When PdAu$_3$Cu (P3m1) is calculated with r2SCAN, the volume is 18 Å³/atom.

When V$_4$TlMn$_3$O$_{12}$ (Im-3) is calculated with PBE+U, the lattice constant a is 7.563 Å.

We ran PET-MAD-S 1.6 (machine-learned potential) on Cu$_2$NiSn (Pmmn) (+4.5% (001) biaxial strain, out-of-plane dimension fixed) and found that its energy relative to the unstrained cell is 43.98 meV/atom and its mean in-plane stress, positive in tension is 10.42 GPa.

When Rh$_2$NiCu (Cm) (uniaxial [100] strain of +1.5%) is calculated with PBE, the density of states within about 0.2 eV of the Fermi level is 1.483 states/eV per atom and the mean Fermi velocity is 2.072 10⁵ m/s.

We ran PBE on Na$_2$MnCl$_4$ (Pbam) (remark: doubtful) and found that its mean electron mass is 2.90 m_e.

We ran SevenNet-l3i5+D3(BJ) (machine-learned potential) on t-tellurium (+1.5% (0001) biaxial strain, out-of-plane dimension fixed) (remark: without LO-TO splitting) and found that its top optical phonon is 106 cm-1. Measurements on unstrained Te (P3221) find a highest zone-centre phonon of 141 cm⁻¹ (Raman at room temperature).

We ran PBE on ScVAs$_2$ (R-3m) ((0001) biaxial strain, ε = -0.8%) and found that its net moment is 0.4 μB/atom.

When w-boron nitride (P6$_3$mc) ((0001) biaxial strain, ε = -0.75%) is calculated with PBEsol (remark: without LO-TO splitting), the top optical phonon is 1127 cm-1. In experiments on unstrained BN (hexagonal, AA' stacking, P63/mmc), the highest zone-centre phonon is 1366 cm⁻¹ (Raman spectroscopy).

We ran MACE-MPA-0 (machine-learned potential) on Cu2NiAg (R3m) and found that its elastic constant C44 is 38.36 GPa, its Poisson's ratio (Hill average) is 0.340, its longitudinal speed of sound in a polycrystal is 4.500 km/s, its transverse speed of sound in a polycrystal is 2.216 km/s and its elastic Debye temperature is 312.2 K.

We ran r2SCAN on Ru$_2$N (R-3m) ([0001], [1-100] shear strain component = +3.6%) and found that its mean distance to the nearest neighbour is 2.088 Å, its shortest distance from Ru to its first shell of neighbours is 2.088 Å and its longest distance from Ru to its first shell of neighbours is 2.140 Å.

We ran r2SCAN on Pt4Pd2GeSi2 (Immm) (+3% uniaxial strain along [010]) and found that its longest distance from Ge to its first shell of neighbours is 2.568 Å and its mean transverse strain is -1.221 %.

When a 2D slab of stannous sulfide (SnS) (at the lattice parameters of SnSe) is calculated with LDA, the mean distance to the nearest neighbour is 2.537 Å, the height between the outermost atoms is 2.710 Å and the mean distance from the S site to its 5 nearest neighbours is 2.892 Å.

When VTaSe$_4$ (P-6m2) ((0001) biaxial strain, ε = +0.8%) is calculated with PBE+D3(BJ), the volume is 20 Å³/atom.

We ran vdW-DF-cx on γ-gallium monoselenide (R3m) (remark: without LO-TO splitting) and found that its top optical phonon is 304 cm-1. Experiment gives it a highest zone-centre phonon of 307.4 cm⁻¹ (γ, single crystal, 298 K, A1 mode, Raman scattering).

We ran r2SCAN on lead metaantimonate (PbSb$_2$O$_6$) (P-31m) ((10-10) biaxial strain, ε = +1.6%) and found that its hole mass (harmonic mean over directions) is 0.686 m_e, its energy relative to the unstrained cell is 3.844 meV/atom and its mean in-plane stress, positive in tension is 2.584 GPa.

We ran r2SCAN on V$_7$PbO$_{12}$ (C2/m) and found that its calculated gap between filled and empty bands at the mesh's k-points, which can be wider than the band gap (0 if under 0.1 eV) is 0.00 eV.